Sb1 V3 Zr2 [P63/mmc, No. 194] by DFT-PBE => ΔE_f -0.25 eV per atom
Ag1 Ca2 [Pnma, No. 62] by DFT (r2SCAN) => magnetic moment 0.00 μ_B/atom
Li4CuAlSe4 [I-42m] by hybrid DFT (HSE06) => ΔE_f -1.08 eV per atom
Br2 Se1 V2 [P-3m1, No. 164] by r2SCAN+rVV10 => maximum atomic magnetic moment μ_max 2.52 μB, saturation magnetisation μ_0M_s 0.00 T, FM stabilisation energy against the most favourable competing order -84.9 meV per magnetic atom
Ir3 La2 Mg2 Si3 [P-4m2, No. 115] by DFT-PBE => ρ 8.00 g/cc, formation energy with respect to competing phases 261 meV/atom, cohesion energy 5.27 eV per atom, DOS at E_F 0.67 per eV per atom
Cl2 I1 N3 Sr6 [P-3m1, No. 164] by DFT (r2SCAN) => magnetic moment 0.00 μ_B/atom
Ag1 Hg1 I1 S1 [Pmc21, No. 26] by r2SCAN+rVV10 => ΔE_f -0.26 eV per atom
In1 Mg1 Ni1 Rh1 [F-43m, No. 216] by DFT (r2SCAN) => magnetic moment 0.07 μ_B/atom
Au1 Cs2 I6 Li1 [I4/mmm, No. 139] by hybrid DFT (HSE06) => theoretical band-gap energy 1.23 eV
LiBeF3 [R-3c] by PBE0 => theoretical band-gap energy 11.17 eV
H3 Lu1 Y1 [Fd-3m, No. 227] by PBEsol, Reuss's bound at 300 K => PBEsol Reuss bulk modulus K_R at 300 K 72 GPa
Cu2CdO4 [Fd-3m] by DFT (r2SCAN) => maximum atomic magnetic moment μ_max 1.01 μB, saturation magnetisation μ_0M_s 0.59 T, FM stabilisation energy against the most favourable competing order 7 meV per magnetic atom
In1 Pt1 Y1 [Pnma, No. 62] by DFT (r2SCAN) => ρ 10.13 g/cc, formation energy with respect to competing phases 26 meV/atom, cohesion energy 5.17 eV per atom, DOS at E_F 0.49 per eV per atom
As1 Co2 O5 [C2/c, No. 15] by r2SCAN+U => ρ 4.97 g/cc, DOS at E_F 0.016 per eV per atom
K1 Sn1 Y1 [P4/nmm, No. 129] by DFT (r2SCAN) => magnetic moment 0.00 μ_B/atom
Na1 O4 Rh1 Ti1 [Cmc21, No. 36] by DFT (r2SCAN) => volume 10.5 Å³ per atom
Na5Mn3F12 [P-1] by r2SCAN+U => theoretical band-gap energy 0.58 eV
B4 Pt1 U1 [Cmmm, No. 65] by DFT (r2SCAN) => ΔE_f -0.40 eV per atom
Ba2MgSb2 [Ibam] by DFT-PBE => theoretical minimum direct energy gap 0.69 eV
Rh3 Zn5 [Im-3m, No. 229] by r2SCAN+rVV10 => ΔE_f -0.43 eV per atom
Bi1 Ca1 I1 O2 [Amm2, No. 38] by hybrid DFT (HSE06) => theoretical minimum direct energy gap 3.16 eV
Ca1 Mg2 N2 [P-3m1, No. 164] by r2SCAN+rVV10 => magnetic moment 0.00 μ_B/atom
Cl1 F5 [Cmc21, No. 36] by r2SCAN+rVV10 => magnetic moment 0.00 μ_B/atom
AgOsO3 [R-3c] by DFT (r2SCAN) => B_0 223 GPa
Fe2 P2 Th1 [I4/mmm, No. 139] by r2SCAN+rVV10 => volume 15.1 Å³ per atom
B1 F1 O1 [Pca21, No. 29], orbitals: B F O by r2SCAN+D4 => monolayer CBM O(p) fraction 0.0 %
Ce2 O28 W9 [I4/mmm, No. 139] by DFT (r2SCAN) (remark: the magnetic order is undecided) => maximum atomic magnetic moment μ_max 0.97 μB, saturation magnetisation μ_0M_s 0.05 T, abs((N_↑ − N_↓)/(N_↑ + N_↓)) at E_F 46 %, FM stabilisation energy against the most favourable competing order 0.0 meV per magnetic atom
Sb1 Ti3 [Pm-3n, No. 223] by DFT-PBE => B_0 119 GPa
Ge2 Li1 Mn1 O6 [Cmce, No. 64] by r2SCAN+U+rVV10 => ρ 4.48 g/cc
Bi1 F3 [P63/mmc, No. 194] by DFT (r2SCAN) => volume 12.9 Å³ per atom; vs measured: Bi1 F3 (Fm-3m): volume = 12.10 Å³/atom (295 K, diffraction)
LaMoO4Br [Pc] by DFT (r2SCAN) => volume 16.7 Å³ per atom
La2NiAlO6 [R32] by r2SCAN+U (remark: the magnetic order is undecided) => magnetic moment 0.10 μ_B/atom